crystal; space group; case; observed; theory; remark; result
(001) rock salt SnTe surface; Fm-3m, No. 225; film 18.9 angstroms in thickness; bulk SnTe (rock salt, Fm-3m): band gap = 0.18 eV; HSEsol; doubtful: the step to a band edge, which was taken from another method's bands, may not hold here; calculated Eg 0.45 eV
Ba3B6Sn2O16; P-1, No. 2; -; -; MACE-MPA-0 (machine-learned potential); -; compression modulus 68 GPa
Pt6NiPdSi8; Pm, No. 6; -; -; PBE; -; E_f -0.63 eV atom⁻¹
clausthalite (PbSe); -; (110)-oriented surface, film 8.8 angstroms in thickness; -; PBE; -; surface energy per unit area 0.25 J/m2
ordered In0.25Al0.75Sb; Amm2, No. 38; neutral aluminum-on-indium antisite defect (Al_In), 32-atom supercell; -; PBEsol; -; "calculated width of the largest electronic gap close to EF 0.901 eV; calculated energy gap between occupied and unoccupied states 0.901 eV"
(110) NaLiSe surface; F-43m, No. 216; film 13.8 angstroms in thickness; -; HSE06@PBE; doubtful: the cells may differ in a second way, such as a distortion that only some of them made, so their differences needn't come from the stated change; EA 1.96 eV
ordered Ge0.25Si0.75O2; Cmmm, No. 65; aluminum substitutional on silicon (Al_Si) (site 1 of 2), site fraction 1/6; -; PBE; doubtful: it includes the strain energy of another functional's geometry; energy of substitution 0.57 eV
CoMoS2Se2; Cm, No. 8; two-dimensional structure, 1 monolayer; -; MACE-MPA-0 (machine-learned potential); doubtful: it includes the strain energy of another functional's geometry; E_f -0.45 eV atom⁻¹
HfSi2N4; Cc, No. 9; -; -; PET-OMat-S (machine-learned potential); -; E_f -1.17 eV atom⁻¹
(0001) NbC surface; P63/mmc, No. 194; film 8.9 angstroms in thickness; -; PBE; -; near-Fermi-level density of states (DOS, window half-width ≈ 0.2 eV) 0.415 states/eV per atom
AlInGaPSb2; C2221; (110) surface, 17.2 Å film; -; r2SCAN+rVV10; -; EA 3.73 eV
cubic BaZrO3; Pm-3m; N substituting for O, 16.7% N; -; vdW-DF2; doubtful: the cell's symmetry or starting geometry may have kept it from a lower structure; calculated energy gap between occupied and unoccupied states 0.000 eV
(100) Lu2Si3N4O3 surface; P-421m, No. 113; film 11.4 angstroms in thickness; -; PBEsol; -; ionisation energy 4.79 eV
CoCuAl3; P3m1; -; -; PBEsol; -; minimum optical phonon frequency ω_min at the Γ point (imaginary modes negative) 179.8 cm-1
(100) TlSe-type TlInS2 surface; -; film 3.9 angstroms in thickness; bulk TlInS2 (monoclinic layered, C2/c): smallest direct gap = 2.28 eV (300 K, optical measurements); r²SCAN; -; calculated Eg^dir 1.799 eV
Cd6SSe5; P3m1; neutral Cd vacancy (site 6 of 6), 36-atom cell, from the pure elements; -; PBE; doubtful: it includes the strain energy of another functional's geometry; formation energy 3.06 eV